Computed values

* ZnMnO3 (space group R-3): r²SCAN volume per atom 9.7 Å³ per atom
* scheelite-type YAsO4 (space group I41/a): r²SCAN volume per atom 11.7 Å³ per atom; vs expt.: YAsO4 (I41/amd): volume 12.40 Å³/atom (diffraction)
* La$_2$Al$_3$Sn (space group P6/mmm, hexagonal): r²SCAN volume per atom 26.3 Å³ per atom
* NaGdTiO$_4$ (space group Pbcm, orthorhombic): r²SCAN+U volume per atom 12.7 Å³ per atom